Calculated properties

Task: estimate the GW (G₀W₀@r2SCAN) result for Cu2HgBr2I2 (space group P1).
Answer: calculated Eg^dir 1.374 eV

Q: What does hybrid DFT (HSE06) give for Cd2SnSiN4 (space group I-4)?
A: The calculated Eg^dir is 2.087 eV.

Task: estimate the hybrid DFT (HSE06) result for SrAs (space group Immm).
Answer: calculated Eg^dir 1.206 eV

Q: What does hybrid DFT (HSE06) give for HgCd3Se2Te2 (space group Cmm2)?
A: The calculated Eg^dir is 0.938 eV.

Task: estimate the hybrid DFT (HSE06) result for K2AuH5 (space group I4mm).
Answer: calculated Eg^dir 2.594 eV

Task: estimate the DFT (PBEsol) result for luzonite-type InGa3P4.
Answer: calculated Eg^dir 1.171 eV

Q: What does hybrid DFT (HSE06) give for CsK3H4 (space group I4/mmm) (under 1.5 GPa pressure)?
A: The calculated Eg^dir is 3.420 eV.

Q: What does BEEF-vdW give for AgSnGaF6 (space group P3)?
A: The calculated Eg^dir is 3.884 eV.

Task: estimate the r2SCAN+rVV10 result for BeCd3S2Se2 (space group R3m).
Answer: calculated Eg^dir 1.289 eV

Q: What does hybrid DFT (HSE06) give for Sr2LaBiO6 (space group R-3) (same cell size and shape as Ca2LaBiO6)?
A: The calculated Eg^dir is 4.533 eV.

Q: What does DFT (PBEsol) give for Sr4N2ClI (space group R-3m) (same cell size and shape as Ca4N2ClI)?
A: The calculated Eg^dir is 1.336 eV.

Q: What does hybrid DFT (HSE06) give for Hg2SiGeP4 (space group I-4)?
A: The calculated Eg^dir is 1.449 eV and the mh* (harmonic average over directions) is 0.211 mₑ.

Task: estimate the N12 result for Ga5PAsSb3 (space group Imm2) (remark: doubtful: the gap is so narrow that the bands may be crossed or inverted).
Answer: calculated Eg^dir 0.080 eV

Task: estimate the DFT (LDA) result for monoclinic HfO2 (space group P2_1/c) (under 6 GPa pressure).
Answer: calculated Eg^dir 4.423 eV
As measured, HfO2 (monoclinic, P21/c) at ambient pressure has a smallest direct gap of 5.61 eV (powder, 300 K, diffuse reflectance).

Q: What does DFT (r2SCAN) give for BaB2C2 (space group I4/mcm) (remark: doubtful: the gap is so narrow that the bands may be crossed or inverted)?
A: The calculated Eg^dir is 0.291 eV.

Q: What does DFT (PBEsol) give for TiPtO4 (space group I4_1md) (same cell size and shape as SnPtO4)?
A: The calculated Eg^dir is 0.463 eV.